Calculated properties

Calculations on GeMg$_{2}$O$_{4}$ [Fd$\bar{3}$m] with DFT-HSE06 yield an average volume per atom of 10.0 Å^3/atom. Measurements on GeMg2O4 (Fd-3m) find a volume of 10.01 Å³/atom (diffraction).

With DFT-r2SCAN, we obtain for the (010) surface of Ca2GaAl2 [C2/m] (8.9 Å film) an E$_{surf}$ of 0.94 J m-2.

With DFT-r2SCAN, we obtain for a Sn-for-Al substitution (8-fold site) in Al$_{4}$ScY$_{3}$ [P4/mmm] (1 in 16) a density of states N(E) averaged over approximately E$_{F}$ ± 0.4 eV of 0.508 states/eV per atom.

With DFT-r2SCAN, we obtain for a F-for-N substitution (site 4 of 5) in C$_{3}$Cr$_{2}$N$_{5}$Ti$_{6}$ [P1] (1 in 10) (remark: doubtful: the cell isn't fully relaxed) a substitution energy of -0.62 eV.

With DFT-PBEsol, we obtain for the (010) surface of SnGe3 [Imm2] (20.5 Å film, hydrogen-capped) a density of states N(E) averaged over approximately E$_{F}$ ± 0.2 eV of 0.040 states/eV per atom.

Calculations on a neutral Se vacancy defect (next to 2 Mo and 1 W) in Mo$_{3}$Se$_{4}$Te$_{4}$W [Pmm2] (24-atom cell) with r2SCAN+rVV10 yield a mean outward relaxation of the nearest neighbours around the defect of -0.067 Å and a maximum host-atom displacement Δr$_{max}$ of 0.142 Å.

Calculations on a neutral interstitial H atom in As$_{2}$Rb$_{3}$ [C2/c] (30-atom cell) with HISS yield a density of states N(E) averaged over approximately E$_{F}$ ± 0.4 eV of 0.677 states/eV per atom.

With BEEF-vdW, we obtain for Bi$_{2}$PdSn$_{3}$Sr$_{3}$ [P$\bar{6}$2m] a density of states N(E) averaged over approximately E$_{F}$ ± 0.2 eV of 0.495 states/eV per atom.

With TASK, we obtain for a neutral N vacancy defect (next to 1 Al and 3 Sc) in Al$_{3}$Ga$_{3}$N$_{8}$Sc$_{2}$ [Pm] (32-atom cell) a total spin magnetic moment of the cell of 1 μ_B and a highest spin moment of any atom of 0.199 μ_B.

Calculations on Fr2Tl3I5 [C2/m] with PET-MAD-S 1.6 (machine-learned potential) yield a formation energy of -1.26 eV atom⁻¹.

Calculations on a neutral Cu vacancy defect in Cu$_{2}$ScZn$_{10}$ [P$\bar{1}$] (26-atom cell, from the pure elements) with DFT (LDA) (remark: doubtful: it includes the strain energy of another functional's geometry) yield a defect formation energy of 1.14 eV.

With DFT-r2SCAN, we obtain for ScHfN2 [R-3m] a formation energy of -2.12 eV atom⁻¹.

Calculations on a Bi-for-Sn substitution in C$_{6}$Si$_{5}$Sn [P$\bar{4}$m2] (1 in 4) with DFT-r2SCAN yield a substitution energy of 3.40 eV.

With TM, we obtain for a Ti-for-Hf substitution in AlHf$_{4}$P [P4/mcc] (1 in 16) a substitution energy of 0.21 eV.

With SevenNet-0 (machine-learned potential), we obtain for the (010) surface of Ca6Pd5Ag [Cmmm] (14.9 Å film) an E$_{surf}$ of 0.50 J m-2.

Calculations on a Ge-for-Ga substitution (site 2 of 2) in As$_{2}$Ga$_{4}$InSb$_{3}$ [F222] (1 in 12) with r2SCAN+rVV10 yield a computed highest occupied to lowest unoccupied eigenvalue gap of 0.000 eV.

With DFT-PBEsol, we obtain for the AlFe$_{2}$Si(110) surface [P4/mmm] (11.8 Å film) a density of states N(E) averaged over approximately E$_{F}$ ± 0.2 eV of 0.875 states/eV per atom, a near-E$_{F}$ spin polarization of -44.37 % and a highest spin moment of any atom of 1.391 μ_B.

With DFT-PBEsol, we obtain for the (11-20) surface of EuPdP [P63/mmc] (8.2 Å film) a density of states N(E) averaged over approximately E$_{F}$ ± 0.2 eV of 1.881 states/eV per atom, a near-E$_{F}$ spin polarization of 71.90 % and a highest spin moment of any atom of 6.660 μ_B.

Calculations on the Au$_{3}$Pt(11$\bar{2}$0) surface [R$\bar{3}$m] (7.1 Å film) with DFT-r2SCAN yield an average distance from each atom to its closest neighbor of 2.749 Å, a slab thickness between the outermost nuclei of 5.724 Å and a shortest interatomic distance of 2.583 Å.

Calculations on the AlCaGa$_{3}$(100) surface [I4mm] (13.0 Å film) with LDA+SOC (remark: doubtful: it includes the strain energy of another functional's geometry) yield an E$_{surf}$ of 0.87 J m-2.

Calculations on Fe substituting for Ru (site 4 of 4) in Ru7Ir3 [P-6m2] (14.3% Fe) with DFT-r2SCAN yield a unit-cell edge length a of 2.707 Å, a c-axis length of 21.48 Å, a mean distance between the dopant and its 12 nearest neighbours of 2.672 Å and a ΔV$_{atom}$/V$_{atom}$ of -0.661 %.

Calculations on AgAs$_{2}$Rb$_{5}$ [R$\bar{3}$m] with DFT-r2SCAN yield a computed largest gap near E$_{F}$ of 0.918 eV and a computed highest occupied to lowest unoccupied eigenvalue gap of 0.918 eV.

With DFT (LDA), we obtain for a neutral Bi vacancy defect (next to 2 Se and 4 Te) in a sheet of Bi$_{4}$Sb$_{2}$SeTe$_{8}$ (30-atom cell) (remark: doubtful: the cell, or its vacuum, may be too small for this result) a computed largest gap near E$_{F}$ of 0.800 eV.

With PET-OMat-S (machine-learned potential), we obtain for a neutral As interstitial in Al$_{4}$As$_{3}$P [Pm] (32-atom cell, from the pure elements) a defect formation energy of 2.77 eV.